Calculated properties

formula	space group	case	theory	remark	result	experiment
GeNa$_{2}$Se$_{3}$	P2$_{1}$/c	-	r²SCAN+rVV10	-	calculated largest gap near E$_{F}$ 2.157 eV; calculated energy gap between occupied and unoccupied states 2.157 eV	band gap 2.6 eV (absorption edge in optical transmission)
AlAsGa$_{2}$Sb$_{2}$	Cm	Mg atom occupying an Al lattice site, substitution level 1/6	TASK	-	calculated largest gap near E$_{F}$ 1.027 eV; calculated energy gap between occupied and unoccupied states 0.000 eV	-
Al$_{3}$As$_{4}$In$_{4}$Sb$_{3}$	Imm2	neutral As monovacancy (site 4 of 4), 28 atoms per supercell	DFT-HSE06	-	calculated largest gap near E$_{F}$ 0.214 eV; calculated energy gap between occupied and unoccupied states 0.000 eV	-
chalcopyrite silver gallium disulfide	I$\bar{4}$2d	Zr atom occupying a Ga lattice site, 25% Zr substitution	DFT-HSE06	-	calculated largest gap near E$_{F}$ 1.616 eV; calculated energy gap between occupied and unoccupied states 0.101 eV; total magnetic moment per cell 1 Bohr magnetons; largest local magnetic moment (spin contribution) 0.506 Bohr magnetons	undoped AgGaS2 (I-42d): band gap 2.62 eV (298 K)
Au$_{2}$BaSe$_{4}$Si	I222	-	DSH	-	calculated largest gap near E$_{F}$ 1.964 eV; calculated energy gap between occupied and unoccupied states 1.964 eV	-
hexagonal barium metatitanate	-	-	N12-SX	-	calculated largest gap near E$_{F}$ 3.343 eV; calculated energy gap between occupied and unoccupied states 3.343 eV	BaTiO3 (P4mm): band gap 3.2 eV (undoped)
titanite-type AlCaFO$_{4}$Si	-	Sb atom occupying a Si lattice site, substitution level 1/4	DFT-PBEsol	-	calculated largest gap near E$_{F}$ 2.397 eV; calculated energy gap between occupied and unoccupied states 0.276 eV	-
orthorhombic magnesium silicon nitride	Pna2$_{1}$	Au atom occupying a Si lattice site, 6.25% Au substitution	TASK	-	calculated largest gap near E$_{F}$ 3.534 eV; calculated energy gap between occupied and unoccupied states 0.866 eV	undoped MgSiN2 (wurtzite-type superstructure, orthorhombic, Pna21): band gap 5.6 eV (powder, X-ray absorption and emission spectroscopy)
iron trigallide	P4$_{2}$/mnm	N atom occupying a Ga lattice site (3-fold site), substitution level 1/24	PBEsol0	-	calculated largest gap near E$_{F}$ 1.172 eV; calculated energy gap between occupied and unoccupied states 1.172 eV	-
Cl$_{3}$LiZn	Cmc2$_{1}$	Ga atom occupying a Zn lattice site, substitution level 1/6	HSE06+D3(BJ)	-	calculated largest gap near E$_{F}$ 2.805 eV; calculated energy gap between occupied and unoccupied states 1.301 eV; total magnetic moment per cell 1 Bohr magnetons; largest local magnetic moment (spin contribution) 0.321 Bohr magnetons	-
ZrSn3S7Se	P3m1	-	HSE06+D3(BJ)	-	calculated largest gap near E$_{F}$ 1.418 eV; calculated energy gap between occupied and unoccupied states 1.418 eV	-
tetragonal SrTiO3	I4/mcm	Si substituting for O (4-fold site), 1 in 24	r²SCAN+D3(BJ)	doubtful	calculated largest gap near E$_{F}$ 1.143 eV	undoped SrTiO3 (perovskite, I4/mcm): band gap 3.26 eV (single crystal, 3 K, optical absorption)
TaS4	C2/c	Se substituting for S (site 4 of 4), 1 in 32	HSE06+D3(BJ)	-	calculated largest gap near E$_{F}$ 1.329 eV; calculated energy gap between occupied and unoccupied states 1.329 eV	-
Ni(dca)2	P4$_{2}$/mnm	Ga atom occupying a Ni lattice site, substitution level 1/4	DFT-PBEsol	-	calculated largest gap near E$_{F}$ 0.714 eV; calculated energy gap between occupied and unoccupied states 0.000 eV	-
Al2SnO5	Cmcm	neutral Al vacancy, 48-atom cell	DFT-HSE06	-	calculated largest gap near E$_{F}$ 2.156 eV; calculated energy gap between occupied and unoccupied states 2.156 eV; total magnetic moment per cell 3 Bohr magnetons; largest local magnetic moment (spin contribution) 0.777 Bohr magnetons	-
Ag$_{3}$InSe$_{4}$Ti	P$\bar{4}$3m	neutral Ag monovacancy, 36 atoms per supercell	DFT-r2SCAN	-	calculated largest gap near E$_{F}$ 1.496 eV; calculated energy gap between occupied and unoccupied states 0.000 eV	-
Ba$_{3}$O$_{9}$SrTa$_{2}$	P$\bar{3}$m1	Ir atom occupying a Ta lattice site, substitution level 1/4	TASK	-	calculated largest gap near E$_{F}$ 2.561 eV; calculated energy gap between occupied and unoccupied states 0.130 eV	-
In$_{7}$P$_{6}$Sb	P1	Te atom occupying a P lattice site (site 4 of 6), substitution level 1/12	DFT-HSE06	-	calculated largest gap near E$_{F}$ 0.603 eV; calculated energy gap between occupied and unoccupied states 0.000 eV	-
yttrium oxyorthogermanate	C2/c	C atom occupying an O lattice site (site 5 of 5), substitution level 1/20	DFT-PBEsol	doubtful	calculated largest gap near E$_{F}$ 1.725 eV	-
sodalite-type C4A3	-	Nb atom occupying an Al lattice site, substitution level 1/12	DFT-PBEsol	-	calculated largest gap near E$_{F}$ 3.067 eV; calculated energy gap between occupied and unoccupied states 0.970 eV	-
chromium antimony trisulfide	Pnma	Br atom occupying a S lattice site (next to 2 Cr and 1 Sb), substitution level 1/24	DFT-HSE06	doubtful: the moment doesn't fit the electron count, so bands are partly filled on this k-mesh	calculated largest gap near E$_{F}$ 1.319 eV; calculated energy gap between occupied and unoccupied states 0.000 eV; total magnetic moment per cell 24 Bohr magnetons; largest local magnetic moment (spin contribution) 3.085 Bohr magnetons	undoped CrSbS3 (Pnma): band gap 0.9 eV (resistivity against temperature)
zirconium triselenide	P2$_{1}$/m	-	LC-ωPBE	-	calculated largest gap near E$_{F}$ 5.424 eV; calculated energy gap between occupied and unoccupied states 5.424 eV	band gap 1.1 eV (single crystal, 295 K, optical absorption)
tin dichloride	C2/m	neutral interstitial Cu atom, 27 atoms per supercell	DFT-HSE06	-	calculated largest gap near E$_{F}$ 1.071 eV; total magnetic moment per cell 1 Bohr magnetons; largest local magnetic moment (spin contribution) 0.186 Bohr magnetons	undoped SnCl2 (Pnma): band gap 3.9 eV
Cd$_{2}$HgSe$_{3}$	Imm2	-	DFT-HSE06	-	calculated largest gap near E$_{F}$ 0.913 eV; calculated energy gap between occupied and unoccupied states 0.913 eV	-
Al$_{6}$As$_{3}$GaP$_{4}$	Imm2	-	DFT-r2SCAN	-	calculated largest gap near E$_{F}$ 1.477 eV; calculated energy gap between occupied and unoccupied states 1.477 eV	-
BiCa$_{2}$O$_{6}$Ta	R$\bar{3}$	-	AM05	-	calculated largest gap near E$_{F}$ 2.396 eV; calculated energy gap between occupied and unoccupied states 2.396 eV	-
Mg3ZnO4	P-43m	Cu substituting for Zn, 1 in 4	PBEsol+SOC	-	calculated largest gap near E$_{F}$ 1.671 eV; calculated energy gap between occupied and unoccupied states 0.000 eV	-
Si2CN4	Pc	Mg substituting for Si, 1 in 8	B1WC	-	calculated largest gap near E$_{F}$ 4.780 eV; calculated energy gap between occupied and unoccupied states 0.534 eV; total magnetic moment per cell 2 Bohr magnetons; largest local magnetic moment (spin contribution) 0.325 Bohr magnetons	-
Ga$_{2}$InN$_{3}$	Pmn2$_{1}$	Pb atom occupying an In lattice site, substitution level 1/4	RS-DDH	doubtful: the cells may be in different spin or electronic states, so their differences needn't come from the stated change	calculated largest gap near E$_{F}$ 0.324 eV	-
CaMgRb$_{2}$Sb$_{2}$	P$\bar{4}$m2	-	DFT-HSE06	-	calculated largest gap near E$_{F}$ 1.781 eV; calculated energy gap between occupied and unoccupied states 1.781 eV	-
Ca2BiSbO6	R-3	W substituting for Sb, 1 in 4	HLE17	-	calculated largest gap near E$_{F}$ 2.103 eV; calculated energy gap between occupied and unoccupied states 0.016 eV	-
hexagonal BiPO4	P3121	Si substituting for P, 1 in 6	r²SCANh	-	calculated largest gap near E$_{F}$ 4.945 eV; calculated energy gap between occupied and unoccupied states 0.000 eV; total magnetic moment per cell 1 Bohr magnetons; largest local magnetic moment (spin contribution) 0.147 Bohr magnetons	undoped BiPO4 (P21/c): band gap 3.92 eV (powder, diffuse reflectance)